Q: What does MACE-MPA-0 (machine-learned potential) give for Ca3AlO (Pm-3m) (-1% uniaxial strain along [110])?
A: The volume is 22.8 Å³ per atom.

In experiments on BaTiO3 (Pm-3m), the volume is 12.87 Å³/atom (diffraction).
Task: estimate the AM05 result for cubic perovskite BaTiO₃.
Answer: volume 12.6 Å³ per atom

Q: What does r2SCAN give for the cesium beryllium phosphide CsBe₄P₃ (P4/mmm, no. 123) ([100] axis strained uniaxially by +2%)?
A: The volume is 17.4 Å³ per atom.

Q: What does HSE06 give for MgAu₂SiSe₄ (I4̄2m, no. 121)?
A: The volume is 24.8 Å³ per atom.

Experiment gives Li (Im-3m) a volume of 21.61 Å³/atom (293 K, diffraction).
Q: What does HISS give for Li (Im3̄m, no. 229)?
A: The volume is 21.3 Å³ per atom.

Q: What does vdW-DF2 give for intermetallic SrZn₂Pd₃ (P6/mmm, no. 191)?
A: The volume is 20.6 Å³ per atom.

Task: estimate the PET-MAD-S 1.6 (machine-learned potential) result for the barium magnesium fluoride Ba₂MgF₆ (I4/mmm, no. 139).
Answer: volume 14.7 Å³ per atom

Experiment gives unstrained TaRh3 (Pm-3m) a volume of 14.38 Å³/atom (diffraction).
Q: What does PET-OMAD-S (machine-learned potential) give for L12 TaRh₃ ([001] axis strained uniaxially by +2.4%)?
A: The volume is 14.3 Å³ per atom.

Task: estimate the vdW-DF-cx result for ScAlCl6 (C2).
Answer: volume 24.2 Å³ per atom

Task: estimate the r2SCAN result for the cadmium yttrium tin nitride Cd₂YSnN (P4/mmm, no. 123).
Answer: volume 20.4 Å³ per atom

Q: What does r²SCAN+rVV10 give for the indium iron bromide InFeBr₆ (P1̄, no. 2)?
A: The volume is 27.0 Å³ per atom.

In the lab, FeCo2Ga (Fm-3m) shows a volume of 11.80 Å³/atom (diffraction).
Task: estimate the optB86b-vdW result for intermetallic FeCo₂Ga (Fm3̄m, no. 225).
Answer: volume 11.4 Å³ per atom

Q: What does PET-OMat-S (machine-learned potential) give for HgZn₃SeTe₂S (Pm, no. 6)?
A: The volume is 27.0 Å³ per atom.

Task: estimate the r²SCAN+SOC result for RbCd4P2As (P4/mmm).
Answer: volume 26.2 Å³ per atom

Q: What does HSE06 give for Mg₂CdHgZn₂Te₆ (P2, no. 3) (+2.4% equibiaxial strain in (001))?
A: The volume is 29.8 Å³ per atom.

Q: What does PBEsol give for In₄BP₄Sb (R3m, no. 160) (3 GPa)?
A: The volume is 23.2 Å³ per atom.

Q: What does r2SCAN give for TiSiC₂ (P4̄m2, no. 115) ([001] axis strained uniaxially by -1%)?
A: The volume is 11.7 Å³ per atom.

Q: What does PET-OMat-S (machine-learned potential) give for intermetallic HfTi₂Fe₆Sn₃ (Immm, no. 71)?
A: The volume is 14.2 Å³ per atom.

Q: What does GAM give for CSi3 (P3m1)?
A: The volume is 14.6 Å³ per atom.

Q: What does EAM (force field) give for intermetallic Zr₂CuPdAl₂ (C2/m, no. 12)?
A: The volume is 17.4 Å³ per atom.

Task: estimate the AM05 result for CsLuTe2 (R-3m).
Answer: volume 36.9 Å³ per atom

Task: estimate the PET-OMat-S (machine-learned potential) result for the zirconium ruthenium silicide ZrRu₂Si₂ (I4/mmm, no. 139).
Answer: volume 15.7 Å³ per atom

Task: estimate the PBEsol result for CaZr₂SO₈ (Cmmm, no. 65).
Answer: volume 11.3 Å³ per atom

Task: estimate the OFR2 result for In₃Al₂N₂As₃ (R3m, no. 160).
Answer: volume 20.4 Å³ per atom

Task: estimate the vdW-DF3-opt1 result for NaNCO (R3̄, no. 148).
Answer: volume 17.5 Å³ per atom

Q: What does BLYP give for Pb₄SSe₂Te (P4/mmm, no. 123)?
A: The volume is 33.4 Å³ per atom.

Q: What does r2SCAN give for MgB₂GeN₄ (I4̄2m, no. 121) ([100] axis strained uniaxially by +1.2%)?
A: The volume is 8.5 Å³ per atom.

Task: estimate the BEEF-vdW result for intermetallic BaCuSn₃ (I4mm, no. 107).
Answer: volume 28.3 Å³ per atom

Measurements on GeP (C2/m) find a volume of 20.75 Å³/atom (90 K, diffraction).
Task: estimate the r²SCAN+rVV10 result for tetragonal GeP.
Answer: volume 17.8 Å³ per atom

As measured, Ca3SiO (Pnma) has a volume of 20.98 Å³/atom (diffraction).
Task: estimate the PBEsol result for Ca3SiO (Pm-3m).
Answer: volume 20.3 Å³ per atom

Task: estimate the optB86b-vdW result for Pd2PtAu (P4/mmm).
Answer: volume 15.6 Å³ per atom

Task: estimate the bond-order (force field) result for ordered Cd₀.₂₅Zn₀.₇₅Te (R3m, no. 160) ([112̄0] axis strained uniaxially by +3%).
Answer: volume 29.2 Å³ per atom